MACE-MPA-0 (machine-learned potential) gives Ca1 Sm1 [No. 166] (remark: without LO-TO splitting) a highest zone-center phonon of 123 cm-1.
In the lab, unstrained SiSe2 (bulk chain structure of edge-sharing tetrahedra, Ibam) shows a highest zone-centre phonon of 515 cm⁻¹ (Raman). rev-vdW-DF2 predicts that orthorhombic silicon(IV) selenide (+3% (100) biaxial strain) (remark: without LO-TO splitting) has a highest zone-center phonon of 472 cm-1.
DFT-PBE predicts that Co2 Ta1 Ti1 [No. 123] (remark: without LO-TO splitting) has a highest zone-center phonon of 271 cm-1.
DFT-PBE gives C1 O1 Ti1 Zn1 [No. 160] (remark: without LO-TO splitting) a highest zone-center phonon of 706 cm-1.
PET-OMat-S (machine-learned potential) predicts that Co1 Fe2 Ni2 [No. 107] (remark: without LO-TO splitting) has a highest zone-center phonon of 245 cm-1.
PET-MAD-S 1.6 (machine-learned potential) gives InBPAs [P-4m2] (remark: without LO-TO splitting) a highest zone-center phonon of 651 cm-1.
PET-OMat-S (machine-learned potential) gives Al2 Cu1 Ir1 [No. 123] (-3% biaxial strain parallel to (100), zero out-of-plane strain) (remark: without LO-TO splitting) a highest zone-center phonon of 412 cm-1.
DFT-PBE gives A15 Ta3Au (remark: without LO-TO splitting) a highest zone-center phonon of 209 cm-1.
PET-OMAD-S (machine-learned potential) predicts that K2W3O9 [P-3m1] (remark: without LO-TO splitting) has a highest zone-center phonon of 837 cm-1.
MACE-MPA-0 (machine-learned potential) predicts that ordered Sn0.5Si0.5O2 [No. 173] (remark: without LO-TO splitting) has a highest zone-center phonon of 1062 cm-1.
PET-OMat-S (machine-learned potential) predicts that Fe1 Ni3 S8 [No. 148] (remark: without LO-TO splitting) has a highest zone-center phonon of 409 cm-1.
Experiment gives unstrained BN (hexagonal, P63/mmc) a highest zone-centre phonon of 1370 cm⁻¹ (Lorentz oscillator parameters from literature infrared data). non-SCC DFTB (tight binding) predicts that w-boron nitride (shear strain of +1.12% between the [1-100] and [11-20] directions) (remark: without LO-TO splitting) has a highest zone-center phonon of 963 cm-1.
PET-OMat-S+D3(BJ) (machine-learned potential) gives CdZnTe2 [P3m1] (at 6 GPa) (remark: without LO-TO splitting) a highest zone-center phonon of 213 cm-1.
When MgPb2TeO6 (Fm-3m) is measured, the highest zone-centre phonon is 761 cm⁻¹ (powder, Raman). DFT (r2SCAN) gives double perovskite MgPb2TeO6 [No. 225] (remark: without LO-TO splitting) a highest zone-center phonon of 776 cm-1.
PET-MAD-S 1.6 (machine-learned potential) gives GaAlNP [P3m1] (remark: without LO-TO splitting) a highest zone-center phonon of 575 cm-1.
SevenNet-l3i5 (machine-learned potential) gives C4 Ti1 V1 Zr2 [No. 47] (remark: without LO-TO splitting) a highest zone-center phonon of 718 cm-1.
PBE+D3(BJ) predicts that TiSnS4 [P-3m1] (remark: without LO-TO splitting) has a highest zone-center phonon of 373 cm-1.
DFT (LDA) gives NiAs-type SnCu (under uniaxial strain of +1% in the [0001] direction) (remark: without LO-TO splitting) a highest zone-center phonon of 234 cm-1.
DFT-PBEsol predicts that monoclinic nickel diphosphide [No. 15] (+1.6% biaxial strain parallel to (100), zero out-of-plane strain) (remark: without LO-TO splitting) has a highest zone-center phonon of 431 cm-1.
MACE-MPA-0 (machine-learned potential) predicts that Ca2 Ni1 O6 W1 [No. 87] (remark: without LO-TO splitting) has a highest zone-center phonon of 832 cm-1.
DFT (r2SCAN) predicts that Co2 Hf1 [No. 227] (remark: without LO-TO splitting) has a highest zone-center phonon of 324 cm-1.
DFT (LDA) predicts that CaF2-type cobalt disilicide (remark: without LO-TO splitting) has a highest zone-center phonon of 348 cm-1.
DFT (r2SCAN) predicts that Au3 In1 [No. 221] (remark: without LO-TO splitting) has a highest zone-center phonon of 131 cm-1.
DFT-PBEsol gives PbBr2 (lead dibromide) [No. 136] (+0.5% (001) biaxial strain) (remark: without LO-TO splitting) a highest zone-center phonon of 148 cm-1.
PET-MAD-S 1.6 (machine-learned potential) predicts that Li2 Pb1 [No. 225] (remark: without LO-TO splitting) has a highest zone-center phonon of 269 cm-1.
MACE-MPA-0+D3(BJ) (machine-learned potential) gives ordered Mg0.25Zn0.75S [No. 156] (+1% (0001) biaxial strain) (remark: without LO-TO splitting) a highest zone-center phonon of 364 cm-1.
Experiment gives unstrained Sb2SeTe2 (rhombohedral tetradymite-type, R-3m) a highest zone-centre phonon of 168 cm⁻¹ (300 K, polarised micro-Raman). MACE-MPA-0+D3(BJ) (machine-learned potential) gives tetradymite-type Sb2SeTe2 (+2.25% biaxial strain parallel to (0001), zero out-of-plane strain) (remark: without LO-TO splitting) a highest zone-center phonon of 172 cm-1.
MACE-MPA-0+D3(BJ) (machine-learned potential) predicts that Al4SbP3 [P-43m] (-1% uniaxial strain along [001]) (remark: without LO-TO splitting) has a highest zone-center phonon of 403 cm-1.
PET-OMat-S (machine-learned potential) predicts that Al1 Co1 Ni1 Pt1 [No. 47] (remark: without LO-TO splitting) has a highest zone-center phonon of 306 cm-1.
Experimentally, unstrained BaTiO3 (P4mm) has a highest zone-centre phonon of 515 cm⁻¹ (single crystal, Raman). DFT-PBE predicts that tetragonal barium titanium oxide (under uniaxial strain of -2% in the [001] direction) (remark: without LO-TO splitting) has a highest zone-center phonon of 545 cm-1.
As measured, InN (F-43m) has a highest zone-centre phonon of 457 cm⁻¹ (film, Raman scattering). PET-OMat-S (machine-learned potential) predicts that InN (indium(III) nitride) (+2.4% biaxial strain parallel to (0001), zero out-of-plane strain) (remark: without LO-TO splitting) has a highest zone-center phonon of 507 cm-1.
DFT-PBE predicts that Ga2 N1 P1 [No. 156] (remark: without LO-TO splitting) has a highest zone-center phonon of 544 cm-1.